Simulation summary

Within DFT-PBEsol, BeHgGe2As4 (I-4) is found to have an atomic volume of 22.3 A^3/atom. Within DFT-PBEsol, monoclinic ZrCrV4C2 (C2/m) (2 + 2 superlattice) is found to have an atomic volume of 11.4 A^3/atom. orthorhombic La2Y2Mg2AlGa (Pma2) (2 + 2 superlattice) was studied in PET-OMat-S (machine-learned potential), where its atomic volume equals 27.1 A^3/atom. Within DFT-PBEsol, orthorhombic TaNiPt (Amm2) (1 + 1 superlattice) is found to have an atomic volume of 14.5 A^3/atom. orthorhombic Ni4SnBiSb2 (Pmm2) (2 + 2 superlattice) was studied in DFT-r2SCAN, where its atomic volume equals 17.0 A^3/atom. ZrTiSe2S2 (Cm) (1 + 1 superlattice) was studied in HSE06+D3(BJ), where its atomic volume equals 20.9 A^3/atom. monoclinic CoPtCu (C2/m) was studied in DFT-PBEsol, where its atomic volume equals 12.5 A^3/atom. Hf4C3S (Cmmm) was studied in DFT-PBEsol, where its atomic volume equals 13.3 A^3/atom. tetragonal Sr2CaNBi (P4/mmm) was studied in PET-MAD-S 1.6 (machine-learned potential), where its atomic volume equals 26.9 A^3/atom. Within DFT-r2SCAN, tetragonal K2BrCl (P4/mmm) (3 + 3 superlattice) is found to have an atomic volume of 33.7 A^3/atom. monoclinic Li3AgH4Se4 (P2) was studied in PET-OMat-S (machine-learned potential), where its atomic volume equals 19.2 A^3/atom. orthorhombic YNi2SiGe (Pma2) (2 + 2 superlattice) was studied in MACE-MPA-0 (machine-learned potential), where its atomic volume equals 15.6 A^3/atom. rhombohedral K2TaNbO6 (R3m) (2 + 2 superlattice) was studied in DFT-PBEsol, where its atomic volume equals 12.7 A^3/atom. monoclinic Zr2Ti2TeSSe6 (Pm) (1 + 1 superlattice) was studied in r2SCAN+D3(BJ), where its atomic volume equals 24.4 A^3/atom. monoclinic SbTeSe (C2/m) was studied in PET-MAD-S 1.6 (machine-learned potential), where its atomic volume equals 33.9 A^3/atom. Within DFT-HSE06, CdAt2 (I-42d) is found to have an atomic volume of 48.9 A^3/atom. Within MACE-MPA-0 (machine-learned potential), MgAlY6C2 (P4/mmm) (1 + 1 superlattice) is found to have an atomic volume of 23.7 A^3/atom. α-MnSe (Fm-3m) was studied in DFT-PBEsol (remark: not the ground state), where its atomic volume equals 17.9 A^3/atom. In the lab, MnSe (Fm-3m) shows a volume of 20.66 Å³/atom (diffraction). V2Cr2GaSnC2 (P3m1) (1 + 1 superlattice) was studied in DFT-r2SCAN (remark: doubtful), where its atomic volume equals 12.7 A^3/atom. Within DFT-HSE06, orthorhombic LiBaCaCuO4 (Pmmm) (1 + 1 superlattice) is found to have an atomic volume of 13.3 A^3/atom. Within PET-MAD-S 1.6 (machine-learned potential), cubic LiPd2 (Fd-3m) is found to have an atomic volume of 16.5 A^3/atom. Nb2NiRu (P4/mmm) (1 + 1 superlattice) was studied in DFT-r2SCAN, where its atomic volume equals 14.9 A^3/atom. Within PET-MAD-S 1.6 (machine-learned potential), tetragonal Rh3Pt (I4/mmm) is found to have an atomic volume of 14.1 A^3/atom. trigonal Ga2B2P3Sb (P3m1) was studied in MACE-MPA-0 (machine-learned potential), where its atomic volume equals 18.0 A^3/atom.